First-principles data

We ran DFT (r2SCAN) on Cd₂CsBO₃BrCl (space group #146) and found that its electron effective mass is 0.51 electron masses.
We ran PET-OMAD-S (machine-learned potential) on ZnCuHf (space group #71) and found that its bulk modulus is 117 GPa.
We ran r²SCAN+rVV10 on Sc₂Se₂Te (space group #71) (remark: doubtful: it includes the strain energy of another functional's geometry) and found that its formation energy is -1.77 eV per atom.
We ran PBEsol on HSE06 bands with spin–orbit coupling on chalcopyrite zinc silicon phosphide and found that its electron mobility at 300 K (mean over directions) is 602.4 cm²/(V s), its electron mobility at 300 K (in the basal plane) is 767.3 cm²/(V s), its electron mobility at 300 K (along c) is 272.7 cm²/(V s), its hole mobility at 300 K (mean over directions) is 369.1 cm²/(V s), its hole mobility at 300 K (in the basal plane) is 340.7 cm²/(V s) and its hole mobility at 300 K (along c) is 425.9 cm²/(V s). As measured, ZnSiP2 (I-42d) has an electron mobility of 100 cm²/(V s) (n-type, 1e17-1e18 cm-3), an electron mobility of 100 cm²/(V s) (chalcopyrite) and a hole mobility of 25 cm²/(V s) (295 K).
When Ni₂Nb (space group #71) is calculated with SOGGA (remark: without LO-TO splitting), the highest zone-center phonon is 249 cm⁻¹.
We ran r²SCAN+rVV10 on InF (space group P4/nmm) and found that its lattice constant a is 3.504 Å, its lattice constant c is 6.117 Å, its density is 5.917 g/cm³, its mean distance to the nearest neighbour is 2.272 Å and its mean distance from In to its 5 nearest neighbours is 2.570 Å.
We ran hybrid DFT (HSE06) on NbTi3Ge2 (space group I4mm) and found that its volume is 16.1 Å³ per atom.
When LaAlF6 (space group Fm-3m) is calculated with DFT (PBEsol), the lowest optical phonon at the zone centre (negative if imaginary) is 17.41 cm⁻¹.